Computed values

We ran GGA-PBEsol on BaSr5Mg2Ag4 intermetallic in I4/mmm, #139 and found that its E_f is -0.16 eV per atom.

When AgSn2 in P63/mmc is calculated with optB88-vdW, the E_f is 0.11 eV per atom.

When scandium nitride (Sc2N) in I4_1/amd, #141 is calculated with r²SCAN, the E_f is -1.42 eV per atom.

When BaMg2Au intermetallic in Cmcm, #63 is calculated with vdW-DF3-opt2, the E_f is -0.49 eV per atom.

When LaNb2Al4 in I4/mmm is calculated with TPSS, the E_f is -0.36 eV per atom.

We ran HSE on NaNCO in R3m, #160 and found that its E_f is -0.99 eV per atom. Experimentally, it has a formation enthalpy of -405 kJ/mol (298.15 K, critically evaluated thermochemical data).

When Rh2LaB2P in I4/mmm, #139 is calculated with MACE-MPA-0 (machine-learned potential), the E_f is -0.69 eV per atom.

We ran rVV10 on HgAt2 in P4_2/nmc, #137 and found that its E_f is -0.32 eV per atom.

When vanadium hafnium tungsten carbide (VHfWC3) in P-3m1, #164 is calculated with r²SCAN, the E_f is -0.50 eV per atom.

We ran r²SCAN on Cu10CoNi in I4/mmm and found that its E_f is 0.04 eV per atom.

When SrSe2 in I4/mmm is calculated with SCAN+rVV10, the E_f is -1.49 eV per atom.

When ZrAuAl intermetallic in F-43m, #216 is calculated with RPA@r2SCAN, the E_f is -0.56 eV per atom.